DFT results

TiNi2P2 (I4/mmm) by optPBE-vdW → E_f -0.6 eV per atom
LaAu2Zn3 (P6/mmm) by DFT (r2SCAN) → E_f -0.5 eV per atom
Al5P4As (I-4), at 0.5 GPa by DFT (r2SCAN) → calculated band gap 1.9 eV
In2Al2NAs3 (Cm) by PET-OMat-S+D3(BJ) (machine-learned potential) → volume per atom 22 Å³/atom
Li2H4O2BrI (Pmm2), uniaxially strained by +1% along [001] by DFT (LDA) → lowest Γ-point phonon frequency excluding acoustic modes (imaginary reported as negative) 50.39 cm⁻¹, average ε_∞ 3.409, orientationally averaged refractive index in the long-wavelength limit 1.846
Mg2Cu3P (R-3m) by hybrid DFT (HSE06) → lowest Γ-point phonon frequency excluding acoustic modes (imaginary reported as negative) 98.46 cm⁻¹
Sc2GeTe (P6_3/mmc) by MACE-MPA-0 (machine-learned potential) → volume per atom 23 Å³/atom
Au3Ag2In (P-6m2) by PET-OMat-S (machine-learned potential) (remark: without LO-TO splitting) → highest Γ-point phonon frequency 156 cm⁻¹
LuSi (Cmcm), constrained to the HfSi lattice by HISS → calculated band gap 0.0 eV [expt.: unstrained LuSi (Cmcm): band gap = 0 eV (metallic, no gap)]
Pd7Ni (Fm-3m) by EAM (force field) (remark: without LO-TO splitting) → highest Γ-point phonon frequency 227 cm⁻¹
NbPt2S5Se (P3m1) by rVV10 → lowest Γ-point phonon frequency excluding acoustic modes (imaginary reported as negative) 27.89 cm⁻¹
A15 W, +0.75% equibiaxial strain in (001) by spline MEAM (force field) (remark: without LO-TO splitting) → highest Γ-point phonon frequency 244 cm⁻¹
SrMoO4 (C2/c) by DD-PBE0 → calculated band gap 5.3 eV
Na2TiF6 (P-31m) by SCAN0 → calculated band gap 8.4 eV
RhCu (R-3m), on the lattice of PtCu by hybrid DFT (HSE06) (remark: doubtful: the cells may be in different spin or electronic states, so their differences needn't come from the stated change) → electronic DOS in a window of about ±0.2 eV centered on the Fermi energy 0.517 states/eV per atom
SrCdSn2O6 (R3) by DFT (r2SCAN) (remark: doubtful) → directionally averaged hole effective mass (harmonic mean) 2.518 m0
ScZr3Sn2 (P-4m2) by DFT (r2SCAN) → electronic DOS in a window of about ±0.2 eV centered on the Fermi energy 0.828 states/eV per atom, isotropically averaged Drude plasma energy 3.061 eV, ω_p (basal plane) 3.501 eV, unscreened plasma frequency along c 1.893 eV, orientation-averaged ρλ product 17.30 10⁻¹⁶ Ω m², ρλ figure of merit for basal-plane transport 13.57 10⁻¹⁶ Ω m²
La2W4SiGe3C2 (I4mm), uniaxially strained by +0.8% along [110] by DFT-PBEsol (remark: without LO-TO splitting) → highest Γ-point phonon frequency 745 cm⁻¹
Sn3TaC (Pm-3m) by DFT (r2SCAN) → E_f 1.3 eV per atom
Cs2MgCdBr6 (Fm-3m) by DFT-PBEsol → bulk modulus B_0 29 GPa
2H-GaS by optB88-vdW → volume per atom 22 Å³/atom [expt.: volume = 21.57 Å³/atom (diffraction)]
Ti6Ga2C (P4/mmm), -1% uniaxial strain along [001] by rMS-RPBEl → electronic DOS in a window of about ±0.2 eV centered on the Fermi energy 0.972 states/eV per atom
Al (I4/mmm) by DFT (r2SCAN) (remark: doubtful) → mean Fermi velocity ⟨v_F⟩ 15.30 10⁵ m/s
Sr2Zn3Al (Cm) by DFT-PBEsol → polycrystalline longitudinal elastic wave velocity v_l 3.913 km s⁻¹, shear sound speed (polycrystalline) 2.210 km s⁻¹, Debye temperature derived from elastic moduli 256.8 K
MgHgZn2Te3Se (Cm) by SevenNet-0 (machine-learned potential) → volume per atom 31 Å³/atom
K2NaI2Br (Immm) by hybrid DFT (HSE06) → calculated band gap 4.8 eV
MnPtNi4 (P2/m) by DFT-PBEsol → electronic DOS in a window of about ±0.4 eV centered on the Fermi energy 1.215 states/eV per atom, spin polarization near E_F -20.33 %, largest single-site spin moment (m_max) 3.250 μ_B
Cs2PbSeSO8 (R3m) by DFT (r2SCAN) → crystallographic density D_x 5.224 g/cm3, average nearest-neighbor distance 1.851 Å, lattice parameter along the a axis 5.808 Å, Se–neighbour distance averaged over the 4 closest atoms 1.650 Å, S–neighbour distance averaged over the 4 closest atoms 1.489 Å
Y2SbO2 (I4/mmm), constrained to the Y2BiO2 lattice by DFT (r2SCAN) → lowest Γ-point phonon frequency excluding acoustic modes (imaginary reported as negative) 58.27 cm⁻¹
ZnCN2 (R-3m) by DFT-PBEsol → ε(0) 17
B4P2BiSb (P-4m2) by hybrid DFT (HSE06) → E_f 0.2 eV per atom
Cd3Zn4Se7 (R3m) by SevenNet-l3i5 (machine-learned potential) → E_f -0.7 eV per atom